DFT results

formula, space group, system, method, theoretical Eg [eV], experiment
Zn3S2Te, "P3m1, trigonal", -0.5% biaxial strain in the (0001) plane, DFT (r2SCAN), 0.74, -
AlFe4Ge3, "Im-3m, cubic", -, DFT (r2SCAN), 0.00, -
Nb5Mo3, P4/mmm, -, vdW-DF3-opt1, 0.00, -
ordered Ta1.5Nb2.5Pt, "Amm2, orthorhombic", -, HISS, 0.00, -
K4H2ClBr, "P2/m, monoclinic", -, DFT (r2SCAN), 4.13, -
ordered GaTe0.5Se0.5, "R-3m, rhombohedral", -, BEEF-vdW, 0.00, "GaTe0.5Se0.5 (alloy, monoclinic, C2/m): band gap = 1.8 eV (nanostructure, photoluminescence)"
AuCaBa2, "P4/mmm, tetragonal", on the lattice of Ba2SrAu, AM05, 0.00, -
BeHg4SSe4, R3m, -, hybrid DFT (HSE06), 0.31, -
HfZnO3, "R3c, rhombohedral", -, HISS, 6.37, -
Al6Ag, "C2/m, monoclinic", -, hybrid DFT (HSE06), 0.00, -
KAgZn3O4, Cm, +0.8% biaxial strain in the (010) plane, DD-r2SCANH, 2.41, -
Li2KSbS4, "I-42m, tetragonal", -, hybrid DFT (HSE06), 3.40, -